Computed values

r2SCAN+U predicts that Lu3TiO6 (space group Ia-3, No. 206) (remark: the magnetic order is undecided) has a maximum local moment m_max of 0.73 μ_B, a μ_0M_s of 0.09 T and an energetic preference for ferromagnetism over the lowest-lying alternative ordering of 0.0 meV per magnetic atom.

DFT-r2SCAN predicts that Zr2TeO6 (space group P2_1/c, No. 14) has a compression modulus of 94 GPa.

revTPSS predicts that Ta3Pt (space group P4/nmm) has a density ρ of 18.00 g/cm^3 and a DOS(EF) of 0.92 per eV per atom.

DFT-r2SCAN predicts that CaLa3Co4Al8 (space group Cmcm, No. 63) has an E_f of -0.41 eV/atom.

DFT-HSE06 gives NbNi2Te2 (space group Pnma, No. 62) a calculated electronic band gap of 0.00 eV.

HSE06+D3 gives Y2Sn3S6 (space group C2/m, No. 12) a calculated electronic band gap of 1.82 eV.

r2SCAN+rVV10 predicts that CsAl3Sb2Te2 (space group C2/c, No. 15) (remark: with spin-orbit coupling) has a decomposition energy ΔEd (compound minus competing phases) of 41 meV atom⁻¹.

DFT-r2SCAN predicts that BeZrN2 (space group P3m1) has an E_f of -1.37 eV/atom.

r2SCAN+rVV10 predicts that NaTiS4 (space group P2_1/c, No. 14) has a density ρ of 2.66 g/cm^3, a decomposition energy ΔEd (compound minus competing phases) of 4 meV atom⁻¹ and a cohesive energy of the solid of 4.20 eV/atom.

DFT-r2SCAN predicts that CoRhZnTe (space group P-4m2, No. 115) has a G-modulus of 23 GPa and an elastic modulus (E) of 57 GPa.

DFT-r2SCAN predicts that a (0001) slab of Ca2Ir5Ga2 (space group R-3m, No. 166) has a γ_surf of 1.78 J m⁻².

a hydrogen-like model (on r2SCAN's band mass) gives the H_i defect in ZnIr2S4 (space group Pnma, No. 62) (remark: a hydrogen-like estimate) a position of the defect's donor level below E_CBM of 0.05 eV and a distance of the deepest charge transition level from the closer band edge of 0.05 eV.

r2SCAN+rVV10 predicts that KCr2Te4 (space group P2_1/m, No. 11) (remark: the magnetic order is undecided) has a magnetic moment per atom of 0.80 μ_B/atom.

DFT-r2SCAN predicts that a (011) slab of TaO(PO4) (space group Pnma, No. 62) has a γ_surf of 0.98 J m⁻².

DFT-HSE06 predicts that Na3Sr2LuW4Re2O24 (space group I-4, No. 82) has a cell volume per atom of 13.8 Å3/atom.

r2SCAN+rVV10 predicts that YPdSb (space group P6_3mc, No. 186) has a G-modulus of 47 GPa and an elastic modulus (E) of 120 GPa.

DFT-r2SCAN predicts that TiTa35InSi17C18 (space group P3m1, No. 156) has a magnetic moment per atom of 0.00 μ_B/atom.

DFT-r2SCAN predicts that Ba3BeO4 (space group R-3c, No. 167) has a G-modulus of 32 GPa and an elastic modulus (E) of 83 GPa.

DFT-HSE06 predicts that Mg4ZnS5 (space group P2/m) has a calculated minimum direct energy gap of 3.59 eV.

DFT-r2SCAN predicts that a (010) slab of Ni15Zn12Al2As2 (space group P2/m, No. 10) has a r²SCAN ΔE_ads(H) of -0.65 eV, a CO adsorption energy using the regularized-restored SCAN (r²SCAN) functional of -1.73 eV and an atomic hydrogen adsorption energy minus CO adsorption energy from the r²SCAN meta-GGA of 1.08 eV.

the study of doping limits (r2SCAN+rVV10, against HSE06's band edges) gives W2MoTe6 (space group Cmcm) a p-type doping limit above the VBM of -0.96 eV and an EC − EF at the n-type doping limit of -0.66 eV.

DFT-r2SCAN predicts that Rh (space group Cm) has a cell volume per atom of 14.3 Å3/atom. In experiments on Rh (Fm-3m), the volume is 13.75 Å³/atom (diffraction).

HSE06+D3 predicts that TaIBr3 (space group C2/m, No. 12) has a calculated electronic band gap of 1.80 eV.

DFT-r2SCAN gives MgIn30MoO32 (space group P4mm, No. 99) a cell volume per atom of 18.2 Å3/atom.

DFT-r2SCAN predicts that ZnGa2SiAs4 (space group I-42m) has a density ρ of 5.00 g/cm^3, a decomposition energy ΔEd (compound minus competing phases) of 1 meV atom⁻¹ and a cohesive energy of the solid of 3.28 eV/atom.

DFT-r2SCAN gives the (30-1) surface of ZrTa3N6 (space group P21/m) a γ_surf of 1.13 J m⁻².

r2SCAN+U gives Ca3Fe3SbSi2O14 (space group P321) a cell volume per atom of 12.6 Å3/atom.

DFT-HSE06 predicts that Ga2SeS (space group C2/c, No. 15) has a calculated electronic band gap of 1.89 eV.

r2SCAN (on a learned potential's structures, which DFT didn't relax again where its forces were small, with any size correction from that potential's own relaxations) predicts that La6Rh5 (space group P-31m, No. 162) (ion: Rh, by: vacancy, directions: 1) has a migration energy for vacancy-mediated Rh diffusion along the most favorable pathway of 0.55 eV.

DFT-HSE06 gives Ba2CaSnTe4 (space group Cm, No. 8) a calculated minimum direct energy gap of 1.43 eV, a calculated band gap with SOC of 1.36 eV, a density ρ of 4.98 g/cm^3 and a decomposition energy ΔEd (compound minus competing phases) of 32 meV atom⁻¹.

r2SCAN+rVV10 gives a (010) slab of BSe (space group Cmc2_1, No. 36) a γ_surf of 0.58 J m⁻².

DFT-r2SCAN predicts that Fe3Pt (space group P4/mmm, No. 123) has a compression modulus of 198 GPa.